CHGNet 0.3.0 (machine-learned potential) run on silver (Ag), +1.6% strain applied along the [111] axis finished: average volume per atom = 18.0 Å3/atom [experiment: unstrained Ag (Fm-3m): volume 17.06 Å³/atom (diffraction)]
PET-OMAD-S (machine-learned potential) run on cubic NbVW2 (space group F-43m) finished: average volume per atom = 15.5 Å3/atom
HSE06 run on hexagonal HfPdGa (space group P-6m2) finished: average volume per atom = 17.0 Å3/atom [experiment: HfPdGa (P-62c): volume 16.99 Å³/atom (293 K, diffraction)]
SevenNet-0 (machine-learned potential) run on trigonal PdZn2 (space group P-3m1) finished: average volume per atom = 15.1 Å3/atom